Computed values

- Al4PbBaS8 (space group No. 89), (100) in-plane biaxial strain of -3%: PBEsol theoretical Eg 3.0 eV
- LuBaP2O8 (space group No. 164), (0001) in-plane biaxial strain of +1%: HSE06 theoretical Eg 0.0 eV
- tin monosulfide (space group No. 11), (001) in-plane biaxial strain of -2%: TASK theoretical Eg 0.4 eV [measured: unstrained SnS (orthorhombic (GeS-type, Pnma)): band gap 1.16 eV (single crystal, 20 K, x-polarised optical absorption)]
- Ir3Se2Te4 (space group C2/m), -0.75% uniaxial strain along [100]: v2-sregTM theoretical Eg 0.0 eV
- alpha-Ti3C2Si: HSE06 theoretical Eg 0.0 eV [measured: band gap 0 eV (a metal, no gap)]
- niobium, +3.6% shear deformation between [110] and [001]: MS1 theoretical Eg 0.0 eV [measured: unstrained Nb (Im-3m): band gap 0 eV (a metal, no gap)]
- Ti2Br5Cl (space group No. 38), keeping the Zr2Br5Cl lattice: HISS theoretical Eg 3.3 eV
- Hf2Zr2S7Se (space group No. 8), P = 2 GPa: AM05 theoretical Eg 0.2 eV
- HfTi3O8 (space group C2/m): HSE03 theoretical Eg 3.1 eV
- C6H4BrNO3 (space group No. 14), P = 3 GPa: HSE06+D3 theoretical Eg 2.1 eV
- HgPb5Se6 (space group No. 12): B3PW91 theoretical Eg 1.1 eV
- Fe5Co6In (space group Immm): HSE06 theoretical Eg 0.0 eV
- K2BaIrO5 (space group Immm), at 4 GPa: PBEsol theoretical Eg 0.0 eV
- TaZrK2N6 (space group No. 123), ordered, space group P4/mmm, 33% unlike pairs: HSEsol theoretical Eg 0.0 eV
- LiH3O2 (space group No. 12): HSE06+D3 theoretical Eg 6.9 eV
- Sn3ZrS8 (space group No. 156): HSE06+D3(BJ) theoretical Eg 1.9 eV
- Sn6AgBa (space group No. 123): HSEsol theoretical Eg 0.0 eV
- Al4Ru6SiGe (space group No. 12), +1% axial strain along [100] at fixed cross-section: LDA theoretical Eg 0.0 eV
- Al4P3Bi (space group No. 121), keeping the Ga4P3Bi lattice: PBEsol theoretical Eg 0.6 eV
- C4H16B5NO11 (space group No. 1), (001) in-plane biaxial strain of +0.75%: HSE06+D3 theoretical Eg 7.2 eV
- cubic potassium tantalate, +2.25% shear deformation between [110] and [001]: PBEsol theoretical Eg 2.0 eV [measured: unstrained KTaO3 (Pm-3m): band gap 3.6 eV (powder, diffuse reflectance absorption spectroscopy)]
- CuSbTe (space group No. 31): PBEsol theoretical Eg 0.0 eV
- Ga3InP4 (space group No. 156): DD-RSH-CAM theoretical Eg 1.7 eV
- SnTi8GeN4O2 (space group No. 44), (001) in-plane biaxial strain of -3.6%: r2SCAN theoretical Eg 0.0 eV